DFT results

Ni4Hf3Si4 (#71)
functional: r2SCAN meta-GGA
calculated energy band gap: 0.00 eV

InAg4Sm (#216)
functional: PBEsol with Hubbard-I f levels
calculated Hubbard-I band gap, where it vanishes or is determined by a 4f level: 0.0 eV

ZnPdTb (#189)
functional: DFT (PBE)
volume per atom: 20.0 A^3/atom

Ir3Hf3B2As (#174)
functional: r2SCAN meta-GGA
magnetization M: 0.00 μB per atom

Sn3Li11 (#71)
functional: DFT (PBE)
volume per atom: 17.7 A^3/atom

H2N2O6Cl2 (#14)
functional: r²SCAN+D4
magnetization M: 0.00 μB per atom

Ag2La2Ca (#127)
functional: r2SCAN meta-GGA
formation energy from the elements: -0.21 eV/atom

RbCu2As4 (Cmce)
functional: r²SCAN+rVV10
formation energy from the elements: -0.19 eV/atom

YBO3 (P212121)
functional: r2SCAN meta-GGA
ρ: 4.81 g/cc
energy above the lowest-energy combination of other phases: 89 meV/atom
atomisation energy per atom: 7.06 eV/atom

SnHfOs2 (#225)
functional: r2SCAN meta-GGA
formation energy from the elements: -0.32 eV/atom

Gd2CeAs3 (#164)
functional: r2SCAN meta-GGA
remark: the magnetic order is undecided
maximum local moment m_max: 7.04 μ_B
magnetization: 0.00 T
abs(P(EF)): 0.0 %
energy of the lowest non-ferromagnetic order relative to the ferromagnetic state: -3 meV per magnetic atom

half-Heusler SnPtTi
functional: r²SCAN+rVV10
formation energy from the elements: -0.94 eV/atom

TlMoO3 (Fd-3m)
functional: r2SCAN meta-GGA
calculated energy band gap: 0.00 eV

TiZrSr2O6 (#14)
functional: r2SCAN meta-GGA
ρ: 5.28 g/cc
energy above the lowest-energy combination of other phases: 13 meV/atom
atomisation energy per atom: 6.61 eV/atom

Sc2BaO4 (#63)
functional: r2SCAN meta-GGA
volume per atom: 13.5 A^3/atom
experiment: Sc2BaO4 (C2/c): volume 14.01 Å³/atom (diffraction)

BiKP2O7 (#63)
functional: r2SCAN meta-GGA
magnetization M: 0.00 μB per atom